Crystal & Space group & System & Theory & Remark & Result & experimental value \\
\hline
InSb & I4/m & - & PBEsol & without LO-TO splitting & highest-frequency Γ mode without LO–TO splitting 126 cm-1 & InSb (zincblende, F-43m): highest zone-centre phonon = 179.6 cm⁻¹ (300 K, polarized micro-Raman) \\
BaCaOS & P6$_3$mc & - & HSE06 & - & lowest ω$_{opt}$(Γ) (< 0 if imaginary) 48.57 cm-1 & - \\
Pt$_2$Pd$_3$ & I4/mmm & +1% biaxial strain in the (110) plane & SevenNet-l3i5 (machine-learned potential) & - & atomic volume 16 Å³ per atom & - \\
Lu$_2$TaBiO$_8$ & C2 & - & PBEsol & - & electron band mass 0.81 mₑ & - \\
BeCd$_4$SSe$_4$ & Imm2 & - & PBEsol & - & formation energy -0.6 eV atom⁻¹ & - \\
Ca$_2$Ti$_2$SnSiO$_{10}$ & C2 & +2.25% biaxial strain in the (010) plane & r²SCAN & - & strain energy E$_s$ 7.417 meV/atom; mean in-plane stress (negative in compression) 4.109 GPa & - \\
CsNO$_3$ & Pmmn & -1% biaxial strain in the (100) plane & SOGGA & - & atomic volume 17 Å³ per atom & unstrained CsNO3 (P31): volume = 17.70 Å³/atom (diffraction) \\
LaAu2Cd2 & I4/mmm & - & PBEsol & without LO-TO splitting & highest-frequency Γ mode without LO–TO splitting 144 cm-1 & - \\
CuAl$_2$AsSe$_2$ & I$\bar{4}$m2 & - & r²SCAN & doubtful: two programs disagree under PBEsol & average lattice thermal conductivity at 300 K 8.768 W/(m K); average κ$_L$ at 300 K (isotopically pure) 8.901 W/(m K) & - \\
MgRh$_2$Si & P4/mmm & - & r²SCAN & - & density of electronic states g(E) within roughly 0.2 eV on either side of the Fermi level 0.367 states/eV per atom; avg. Fermi velocity v$_F$ 4.701 10⁵ m/s; Drude plasma energy ħω_p averaged over directions 4.886 eV; unscreened plasma energy in the basal plane 4.716 eV; Drude plasma frequency for light polarized along c 5.209 eV; direction-averaged ρλ 14.46 10⁻¹⁶ Ω m² & - \\
Sc6Al2O & Fm-3m & - & r²SCAN & - & formation energy -1.0 eV atom⁻¹ & - \\
CdAlAsTe & R3m & - & PBEsol & - & bulk elastic modulus 53 GPa & - \\
CdZnTe$_2$ & Pmc2$_1$ & - & r²SCAN & - & calculated band gap 1.4 eV & - \\
MgAg2SiSSe3 & Cm & - & PBEsol & - & formation energy -0.5 eV atom⁻¹ & - \\
CdSc$_4$C$_2$S & P$\bar{6}$m2 & - & r²SCAN & - & formation energy -1.1 eV atom⁻¹ & - \\
Sb$_3$AlPAs$_3$ & R3m & - & r²SCAN & doubtful: it relaxed to a cell whose proportions differ from the given one's by over 8% & hole conductivity effective mass (directional harmonic mean) 0.515 mₑ & - \\